Q: What does DFT (r2SCAN) give for RaPdSi (P21/c)?
A: The average volume per atom is 27 Å^3/atom.

Q: What does hybrid DFT (HSE06) give for CsRbBa3PtHfTa2O13 (Cmcm)?
A: The theoretical direct band gap is 3.06 eV.

Task: estimate the DFT (PBEsol) result for Nd2Ir2O7 (Fd-3m).
Answer: bulk modulus K 211 GPa

Task: estimate the r²SCAN+rVV10 result for Rb₂CuVTe₂Se₂ (Fdd2, orthorhombic).
Answer: G 5 GPa and elastic modulus 15 GPa

Task: estimate the r²SCAN+U+rVV10 result for O1-CoO2 (P-3m1).
Answer: formation energy from the elements -0.8 eV atom⁻¹

Q: What does hybrid DFT (HSE06) give for W₂TeS₃ (P6₃/mmc, hexagonal)?
A: The theoretical direct band gap is 1.79 eV and the theoretical energy gap including spin-orbit interaction is 1.36 eV.

Q: What does hybrid DFT (HSE06) give for In₃Ga₄O₉(AsO₄) (R3̄, rhombohedral)?
A: The theoretical direct band gap is 2.78 eV and the theoretical energy gap including spin-orbit interaction is 2.56 eV.

Task: estimate the r²SCAN+rVV10 result for W₃Te₃Se₂S (Pnnm, orthorhombic).
Answer: formation energy from the elements -0.4 eV atom⁻¹

Q: What does DFT (r2SCAN) give for the (10-10) surface of MgB (R-3m)?
A: The work function Φ is 3.7 eV.

Task: estimate the DFT (r2SCAN) result for Ta2C (R-3m).
Answer: average volume per atom 14 Å^3/atom
Measurements on Ta2C (P-3m1) find a volume of 13.77 Å³/atom (293 K, diffraction).

Q: What does DFT (r2SCAN) give for Ti₃MoC₄ (Cmmm, orthorhombic)?
A: The formation energy from the elements is -0.8 eV atom⁻¹.

Q: What does r²SCAN+rVV10 give for Li₂MgGeSe₄ (P2₁, monoclinic)?
A: The net magnetic moment μ is 0.0 μB/atom.

Task: estimate the DFT (r2SCAN) result for CsCu₂Al₃O₆ (P2₁/m, monoclinic).
Answer: average volume per atom 14 Å^3/atom

Q: What does r²SCAN+rVV10 give for NaSiSe₂ (P1̄, triclinic)?
A: The formation energy from the elements is -0.9 eV atom⁻¹.

Task: estimate the r²SCAN+rVV10 result for the (112̄6) surface of AgBiS₂ (silver bismuth sulphide) (R3̄m, rhombohedral).
Answer: E_surf 0.6 J/m^2

Q: What does r²SCAN+U give for Ba5FeMo4O20 (I41/a)?
A: The calculated density is 4.83 g cm⁻³ and the E_hull (compound itself excluded from the hull) is 38 meV/atom.

Task: estimate the DFT (r2SCAN) result for Sc₅Zr₁₀HgB₂₈Bi (P3m1, trigonal).
Answer: weighted surface energy of the Wulff shape 0.58 J/m^2, area fraction of the dominant facet family in the Wulff shape 87 %, equilibrium morphology flatness 13.07 and elongation of the Wulff shape 1

Task: estimate the DFT (r2SCAN) result for CuAl₃PN₅ (P2₁, monoclinic).
Answer: net magnetic moment μ 0.0 μB/atom

Task: estimate the r²SCAN+rVV10 result for Cs₆SbTe₅O₁₁F₇ (P1̄, triclinic).
Answer: average volume per atom 21 Å^3/atom

Q: What does DFT (r2SCAN) give for weberite strontium pyroantimonate?
A: The stabilisation energy of the self-trapped hole relative to the delocalised hole is 0.48 eV and the energy of the self-trapped hole level above the valence band maximum is 1.53 eV.

Task: estimate the DFT (PBEsol) result for CsBa₆Zr₇O₂₁ (R3̄, rhombohedral).
Answer: calculated density 6.23 g cm⁻³, E_hull (compound itself excluded from the hull) 25 meV/atom and density of states at the Fermi level 0.41 per eV per atom

Q: What does an optimally tuned hybrid (PBE-based, with a spin-orbit correction) give for Zn4Ta2O9 (P-3c1)?
A: The theoretical lowest direct band gap minus fundamental band gap from the optimally tuned hybrid is 0.07 eV.

Q: What does DFT (r2SCAN) give for NiAs-type titanium monoarsenide?
A: The average volume per atom is 18 Å^3/atom.

Task: estimate the RPBE result for the (110) surface of LuNi₄Si (Cmmm, orthorhombic) (remark: on the LuNi side of (110), nearest to Ni).
Answer: RPBE activation energy for N₂ dissociation from the gas phase 0.58 eV, RPBE activation energy for N₂* dissociation 1.50 eV, transition-state energy E_TS for dissociative adsorption of N₂ with the RPBE functional 0.58 eV and dissociative chemisorption energy of N₂ with fragments on neighbouring sites at the RPBE level -0.13 eV

Q: What does hybrid DFT (HSE06) give for Zn₁₂ScZrTi₄O₇N₁₁ (Pm, monoclinic)?
A: The theoretical E_gap is 2.0 eV.

Task: estimate the DFT (r2SCAN) result for the (001) surface of Mn3B (P42/n).
Answer: E_surf 2.3 J/m^2

Q: What does DFT (r2SCAN) give for the (101̄7) surface of ZrTiN₂ (R3̄m, rhombohedral)?
A: The work function Φ is 2.9 eV.

Q: What does r²SCAN+D4 give for AlMo3Si2ON8H3 (Cm)?
A: The formation energy from the elements is -1.1 eV atom⁻¹.

Q: What does DFT (r2SCAN) give for K₃Bi₂V₃O₁₂ (C2/c, monoclinic)?
A: The electron self-trapping energy is 0.83 eV, the electron polaron level depth (E_CBM − ε_pol) is 1.84 eV and the small electron polaron binding energy on a metal or metalloid site is 0.83 eV.

Task: estimate the DFT (r2SCAN) result for NiRu₄Al₅ (P4/m, tetragonal).
Answer: average energy of a set of vacancies 1.99 eV

Task: estimate the r²SCAN+rVV10 result for AcCuAs2 (Imm2).
Answer: calculated density 8.18 g cm⁻³, E_hull (compound itself excluded from the hull) -14 meV/atom, atomization energy per atom 4.48 eV atom⁻¹ and density of states at the Fermi level 0.15 per eV per atom

Q: What does DFT (r2SCAN) give for the (101) surface of Ho₁₆Ga₃₁Sb (Cm, monoclinic) (remark: on the Ga3Sb side of (101), next to Ga and Ho)?
A: The E_FS(H₂ dissociation, adjacent fragments, r²SCAN) is -0.46 eV.